Computed values

Formula; Space group; System; Theory; Remark; Result; lab value
Ga2In2N3As; #6; -; DFT-PBE; without LO-TO splitting; maximum zone-center phonon frequency (no LO-TO splitting) 550 cm⁻¹; -
ordered Hf0.25Ti0.75O2; #8; +1.2% biaxial strain in the (001) plane; MACE-MPA-0 (machine-learned potential); -; cell volume per atom 13.1 Å^3/atom; -
AlFeBi2O6; #146; -0.75% biaxial strain in the (0001) plane; DFT-PBE; doubtful; reciprocal of the direction-averaged inverse hole effective mass 3.637 mₑ; -
HgCs2S2; #55; -1.2% biaxial strain in the (010) plane; DFT-PBEsol; -; me* 0.55 mₑ; -
BiMn2AgO4; #129; -; PBE+U; -; calculated lowest unoccupied minus highest occupied band energy on the Brillouin-zone sampling grid (can exceed the band gap, 0 if smaller than 0.1 eV) 0.51 eV; -
ScAsSe2Te; -; 2D sheet, on the lattice of ScSbSe2Te; PW91; doubtful; EA 4.71 eV; -
WSbO5; #62; -; DFT-PBEsol; -; formation energy from the elements -1.63 eV per atom; -
CoIrGeSi; #4; +2% uniaxial strain along [001], other dimensions held; DFT (r2SCAN); doubtful: the average over energy may be far from the value at the Fermi level itself, and can even change the other way; average DOS within approximately ±0.2 eV of the Fermi level 0.331 states/eV per atom; -
InAlP2; P-4m2; +0.5% uniaxial strain along [001]; GW (G0W0 from PBE); -; calculated smallest valence-to-conduction band gap at the same k-point 2.481 eV; In0.5Al0.5P (zincblende random alloy, F-43m): smallest direct gap 2.6 eV (film, low-temperature optical absorption)
Ru2CrLi; #225; -0.5% biaxial strain in the (001) plane; DFT-PBE; -; "average DOS within approximately ±0.2 eV of the Fermi level 0.818 states/eV per atom; average Fermi velocity 3.460 10⁵ m/s; E_strain 0.581 meV per atom; average in-plane stress (σxx + σyy)/2 (tensile > 0) -1.432 GPa"; -
CuPt-ordered Ga0.5Al0.5As; #160; -; DFT-PBE; doubtful; static k value 14.5; -
Al2Ga2Bi2Se9; #55; -; HSE06@PBE; -; calculated band-gap energy 1.33 eV; -
C3Si5; #8; -; DFT-PBEsol; -; average C-site bond length (4 nearest neighbors) 1.863 Å; -
RuVSi; #216; -; DFT-PBE; -; "average DOS within approximately ±0.2 eV of the Fermi level 1.554 states/eV per atom; average Fermi velocity 2.197 10⁵ m/s; shear modulus (VRH average) 35.17 GPa; Young's modulus (Voigt–Reuss–Hill average) 99.13 GPa; c11 216.7 GPa; c12 165.0 GPa"; -
SnZn2SiO6; #146; -2.4% biaxial strain in the (0001) plane; DFT (r2SCAN); doubtful; reciprocal of the direction-averaged inverse hole effective mass 1.785 mₑ; -
CoNi; P4/mmm; -0.75% biaxial strain in the (001) plane; EAM (force field); -; cell volume per atom 11.2 Å^3/atom; -